How well do first-principles methods describe Ba3Si4P6 (P21/m)?

Volume: calculated: DFT-r2SCAN 24.36 Å³/atom; r²SCAN+rVV10 24.03 Å³/atom; DFT-HSE06 24.19 Å³/atom | expt.: 23.99 Å³/atom (diffraction)